We ran DFT-HSE06 on Pu3Br7Cl in P3m1 and found that its theoretical minimum vertical gap between the valence and conduction bands is 0.19 eV.
When La6Sb2As3Se in C2/m is calculated with r2SCAN+rVV10, the real relative permittivity (n² − k²) at 633 nm is 8.3 and the imaginary relative permittivity (2nk) at 633 nm is 7.5.
We ran DFT-HSE06 on hexagonal TmMnO3 in P6_3cm (remark: 4f levels left out) and found that its theoretical minimum vertical gap between the valence and conduction bands is 2.66 eV.
In the lab, Lu7Te (Cmcm) shows a volume of 28.38 Å³/atom (diffraction). We ran DFT-r2SCAN on Lu7Te in Cmcm and found that its volume is 28.1 Å^3/atom.
We ran DFT-r2SCAN on LaPdZn in P6_3/mmc and found that its electron occupation of the 3d subshell per zinc atom is 9.9 and its occupied Zn 3d band centre relative to E_F is -7.42 eV.
When V12CuGa3 in Pmmm is calculated with DFT-r2SCAN, the electron occupation of the 4p subshell per gallium atom is 2.8 and the occupied Ga 4p band centre relative to E_F is -2.93 eV.
We ran DFT-r2SCAN on Mg3GaAl in Immm and found that its average partial charge on magnesium by Bader partitioning is 1.28 e, its average partial charge on gallium by Bader partitioning is -2.80 e and its average partial charge on aluminum by Bader partitioning is -1.03 e.
When K3La2AcS6 in C2/m is calculated with DFT-HSE06, the theoretical band gap is 3.58 eV.
We ran DFT-r2SCAN on MgZrTi2N in P4/mmm and found that its NN Ti–N separation is 2.09 Å, its NN Zr–N separation is 2.27 Å and its NN Mg–Zr separation is 2.96 Å.
When Sr2Zn4In3Ga in P-4m2 is calculated with DFT-r2SCAN, the resistivity × MFP, worst axis is 16.8 ×10⁻¹⁶ Ω m².
When Ca4Ag3Al in Pmm2 is calculated with DFT-r2SCAN, the C11 is 38.7 GPa, the C12 is 34.4 GPa, the C13 is 26.5 GPa, the C22 is 56.1 GPa, the C23 is 33.8 GPa and the C33 is 56.9 GPa.
When Li3La2AlSn4 in P-4m2 is calculated with DFT-r2SCAN, the lightness in the CIE L*a*b* color space is 77, the CIE 1976 a* coordinate is 1, the b* coordinate in CIELAB colour space is -4 and the C* (CIELAB color) is 4.